First-principles data

formula	symmetry	case	functional	resistivity at 300 K [μΩ cm]	experimental value
hcp Re	P63/mmc	+1.2% biaxial strain in the (0001) plane	r2SCAN	20.2	unstrained Re (P63/mmc): resistivity = 19.3 μΩ cm (293 K, handbook value)
Ti₂AlC MAX phase	-	-	r2SCAN	11.1	resistivity = 36 μΩ cm (295 K)